{"formula": "KNiO2", "sg": "C2/m, no. 12", "xc": "r2SCAN+U", "volume [Å³/atom]": 12}
{"formula": "Cu2PdF6", "sg": "P21, no. 4", "xc": "r²SCAN", "volume [Å³/atom]": 12}
{"formula": "BaTeS3", "sg": "Pnma", "xc": "PBE", "volume [Å³/atom]": 29}
{"formula": "Mg2Mn2AsBr5", "sg": "Cmmm, no. 65", "xc": "r2SCAN+U+rVV10", "volume [Å³/atom]": 24}
{"formula": "LiRaSF", "sg": "P4/nmm, no. 129", "xc": "r²SCAN", "volume [Å³/atom]": 21}
{"formula": "InGaTe2", "sg": "P-3m1, no. 164", "xc": "r²SCAN", "volume [Å³/atom]": 35}
{"formula": "Sr3Al2Sn2", "sg": "Immm, no. 71", "expt.": "volume 31.21 Å³/atom (diffraction)", "xc": "PBE", "volume [Å³/atom]": 32}
{"formula": "InSnIBr2", "sg": "Cm", "xc": "r²SCAN", "volume [Å³/atom]": 44}
{"formula": "Mg3W2B10", "sg": "C2/m, no. 12", "xc": "PBE", "volume [Å³/atom]": 9}
{"formula": "K3As2Br9", "sg": "P-3m1, no. 164", "xc": "r2SCAN+rVV10", "volume [Å³/atom]": 32}
{"formula": "triclinic europium borate", "expt.": "volume 11.64 Å³/atom (diffraction)", "xc": "r²SCAN", "volume [Å³/atom]": 12}
{"formula": "cadmium pyroborate (Cd2B2O5)", "sg": "P-1, no. 2", "expt.": "volume 11.68 Å³/atom (293 K, diffraction)", "xc": "r2SCAN+rVV10", "volume [Å³/atom]": 12}